Computed values

rock-salt TiN (Fm-3m) by PBEsol -> average volume per atom 9 Å^3/atom [expt.: volume 9.49 Å³/atom (diffraction)]
Fe3SbTi2 (P-3m1), double counting: fixed, bands: pbesol, kelvin: 600 by PBEsol+DMFT at 600 K with a fixed double counting, paramagnetic -> E_g (DMFT, paramagnetic) 0.0 eV, DFT+DMFT mass enhancement factor 1.99, DMFT-calculated electronic heat capacity coefficient per f.u. 26.0 mJ/(mol K²), maximum persistent local moment μ_loc (one Cartesian component, paramagnetic DMFT) 0.60 μ_B, highest DMFT-calculated instantaneous local moment along the quantization axis 1.80 μ_B
LiNb2O5 (Cmcm) by r²SCAN+DMFT on the frontier bands at 600 K, paramagnetic -> m*/m_band (DMFT on the frontier bands) 1.3, frontier-band DFT+DMFT Sommerfeld constant per formula unit 2.9 mJ/(mol K²), paramagnetic gap from DMFT on the frontier bands 0.0 eV, long-lived local moment along one axis from paramagnetic DMFT on the frontier bands 0.1 μ_B
CuMn2NiSb2 (F-43m) by r2SCAN -> crystal density 7.34 g/cm^3, energy relative to competing phases 3 meV/atom, cohesive energy 3.61 eV atom⁻¹, N(E_F) 0.17 per eV per atom
(113) CuNi4Pt surface (Amm2) by r2SCAN -> surface energy σ 1.9 J m⁻²
AgCoRuScSr (P-1) by r2SCAN -> crystal density 6.12 g/cm^3, energy relative to competing phases 65 meV/atom, cohesive energy 4.22 eV atom⁻¹, N(E_F) 0.60 per eV per atom
Ba3NiO5 (I4/mcm) by r2SCAN -> total magnetic moment per atom 0.4 μB per atom
(11-20) Mn3TiVZr surface (R3m) by r2SCAN -> surface energy σ 2.0 J m⁻²
Cr(OH)Cl2 (Fddd) by r²SCAN+U -> total magnetic moment per atom 0.0 μB per atom
F4S2SrY2 (I4/mmm) by r2SCAN -> average volume per atom 16 Å^3/atom
As10Ba5Fe8Ru2 (I4/m) by r2SCAN -> crystal density 6.52 g/cm^3, energy relative to competing phases 59 meV/atom, cohesive energy 4.20 eV atom⁻¹, N(E_F) 0.51 per eV per atom
spessartine garnet Al2Mn3O12Si3 by r²SCAN+U -> average volume per atom 10 Å^3/atom [expt.: volume 9.79 Å³/atom (261 K, diffraction)]
calcium zirconium borate (R-3) by r2SCAN -> heat of formation -3.2 eV atom⁻¹
BiGa2O5 (Pnnm) by r²SCAN+rVV10 -> heat of formation -1.7 eV atom⁻¹
Ga2O5Sn2 (C2/m) by r²SCAN+rVV10 -> average volume per atom 15 Å^3/atom
L21 Co2SiZr by r2SCAN -> heat of formation -0.5 eV atom⁻¹
AsInMgTe (Pmn21), light: sun, lifetime: 1, gap: HSE06, bands: semilocal by AMSET (on r²SCAN's bands) -> μ_n in the cell 645.2 cm²/(V s), hole mobility in the cell 61.1 cm²/(V s)
AsAuO3 (Pnna) by r2SCAN -> computed band gap 0.8 eV
Au2Sn2O3 (Pm) by r²SCAN+rVV10 -> energy relative to competing phases 43 meV/atom
CIr2Mn4Zn2 (P4/mmm) by r2SCAN -> μ0H_a (r2SCAN, self-consistent) -11.4 T, magnetic hardness parameter κ (self-consistent r2SCAN) 0.00, theoretical limit of the maximum energy product (self-consistent r2SCAN) 0 kJ/m³, magnetisation μ_0M computed with the r²SCAN functional 1.35 T
Hf2PS2 (P-3m1) by r²SCAN+rVV10 -> total magnetic moment per atom 0.0 μB per atom
SrYCuFeO5 (P4/nmm), (001) surface by r²SCAN+U (remark: may be polar) -> surface energy σ 1.0 J m⁻²
CuTe5Y3 (Cm) by r2SCAN -> heat of formation -1.4 eV atom⁻¹
Mn3Ni2N (P4132) by r2SCAN -> incompressibility 150 GPa
BiO4W (P21) by r²SCAN+U -> incompressibility 134 GPa
2H-BaNiO3 (P63/mmc) by r2SCAN -> shear modulus G 29 GPa, E-modulus 80 GPa
AuHgTe2 (P21/c) by r²SCAN+rVV10 -> heat of formation -0.1 eV atom⁻¹
LiHfNiAl (F-43m) by HSE06 -> computed minimum direct band gap 1.62 eV, computed band-gap energy (incl. SOC) 1.00 eV
pyrite-type palladium diarsenide by r2SCAN -> shear modulus G 65 GPa, E-modulus 166 GPa
ZrSnW2N6 (P3) by r²SCAN+rVV10 -> average volume per atom 16 Å^3/atom
CrMgN2 (R-3m) by PBEsol -> heat of formation -0.7 eV atom⁻¹
alumotantite (aluminum tantalate) by r2SCAN -> crystal density 7.52 g/cm^3, energy relative to competing phases -27 meV/atom, cohesive energy 7.03 eV atom⁻¹ [expt.: density 7.47 g/cm³ (alumotantite)]